{"formula": "T′-La₂CuO₄", "sg": "I4/mmm", "case": "Pb_Cu, 1 in 5", "xc": "r2SCAN", "lattice constant a [Å]": 4.060, "lattice constant c [Å]": 12.55, "mean distance from the doped site to its 4 nearest neighbours [Å]": 2.334, "change in volume per atom [%]": 2.833}
{"formula": "Mg14YSc", "sg": "P4/mmm", "xc": "r2SCAN", "remark": "doubtful: the k-mesh, or the interpolation on it, may be too coarse", "lattice constant a [Å]": 6.935, "lattice constant c [Å]": 7.713}
{"formula": "PdSe₂", "sg": "Pa-3", "case": "Be_Pd, 1 in 8", "xc": "r2SCAN", "lattice constant a [Å]": 6.204, "mean distance from the doped site to its 6 nearest neighbours [Å]": 2.524, "change in volume per atom [%]": -1.544}
{"formula": "CaTi₂O₄", "sg": "Cmcm", "case": "Pb_Ti, 1 in 12", "xc": "r2SCAN", "lattice constant a [Å]": 3.082, "lattice constant b [Å]": 9.851, "lattice constant c [Å]": 10.22, "mean distance from the doped site to its 6 nearest neighbours [Å]": 2.387, "change in volume per atom [%]": 3.802}
{"formula": "L12 TaCo3", "sg": "Pm-3m", "case": "Be substituting for Co, 1 in 24", "xc": "r2SCAN", "lattice constant a [Å]": 3.598, "mean distance from the doped site to its 12 nearest neighbours [Å]": 2.539, "change in volume per atom [%]": -0.224}
{"formula": "LiSbS", "sg": "P2₁/m", "xc": "r2SCAN", "lattice constant a [Å]": 4.482, "lattice constant b [Å]": 4.400, "lattice constant c [Å]": 7.148}
{"formula": "Ti₃Mn₃SiAs₂", "sg": "P-62m", "case": "P_As, 1 in 6", "xc": "r2SCAN", "remark": "doubtful", "lattice constant a [Å]": 6.449, "lattice constant c [Å]": 3.626, "mean distance from the doped site to its 9 nearest neighbours [Å]": 2.545, "change in volume per atom [%]": -1.206}
{"formula": "ordered Cd₀.₈Zn₀.₂Te", "sg": "Cm", "xc": "HSE06", "lattice constant a [Å]": 15.19, "lattice constant b [Å]": 4.575, "lattice constant c [Å]": 11.23, "density [g/cm³]": 5.634, "mean distance to the nearest neighbour [Å]": 2.771, "β of the conventional cell [°]": 119.4}
{"formula": "CsNpCuS₃", "sg": "Cmcm", "xc": "PBEsol", "lattice constant a [Å]": 3.921, "lattice constant b [Å]": 15.11, "lattice constant c [Å]": 10.07, "experiment": "a = 3.964, b = 15.162, c = 10.203 Å (single crystal, 100 K, single-crystal X-ray diffraction, on the paper's own axes)"}
{"formula": "WMoS₂Te₂", "sg": "P2₁/m", "case": "P_S (next to 3 W), 1 in 8", "xc": "r2SCAN+D3(BJ)", "lattice constant a [Å]": 6.058, "lattice constant b [Å]": 3.268, "lattice constant c [Å]": 14.35, "mean distance from the doped site to its 3 nearest neighbours [Å]": 2.421, "change in volume per atom [%]": 0.724}
{"formula": "ordered Si₀.₅Ge₀.₃₇₅Sn₀.₁₂₅", "sg": "Cmm2", "xc": "r2SCAN", "lattice constant a [Å]": 7.991, "lattice constant b [Å]": 8.021, "lattice constant c [Å]": 5.668}
{"formula": "γ-CuI", "sg": "F-43m", "xc": "r2SCAN", "lattice constant a [Å]": 6.019, "density [g/cm³]": 5.800, "mean distance to the nearest neighbour [Å]": 2.606, "mean distance from I to its 4 nearest neighbours [Å]": 2.606, "experiment": "a = 6.043 Å (sphalerite, 298 K), density = 5.68 g/cm³ (marshite, measured specific gravity)"}
{"formula": "HfAgZn", "case": "thin film exposing the (11-20) face, about 9 Å thick", "xc": "PBEsol", "lattice constant a [Å]": 2.881, "lattice constant b [Å]": 7.829, "mean distance to the nearest neighbour [Å]": 2.708, "height between the outermost atoms [Å]": 7.020}
{"formula": "wolframite-type GaTaO₄", "xc": "HSE06", "lattice constant a [Å]": 4.599, "lattice constant b [Å]": 5.580, "lattice constant c [Å]": 4.969, "density [g/cm³]": 8.198, "mean distance to the nearest neighbour [Å]": 1.929, "mean distance from Ta to its 6 nearest neighbours [Å]": 1.996, "experiment": "a = 4.594, b = 5.572, c = 4.968 Å (powder XRD, on the paper's own axes)"}
{"formula": "VNb₂TaC₄", "sg": "P4/mmm", "xc": "r2SCAN", "lattice constant a [Å]": 4.413, "lattice constant c [Å]": 4.411}
{"formula": "stannite-type Cu₂HgGeS₄", "xc": "r2SCAN", "lattice constant a [Å]": 5.507, "lattice constant c [Å]": 10.49, "density [g/cm³]": 5.515, "mean distance to the nearest neighbour [Å]": 2.304, "shortest distance between two atoms [Å]": 2.254, "experiment": "a = 5.49 Å, density = 5.5339 g/cm³ (tetragonal, low-temperature modification, X-ray density)"}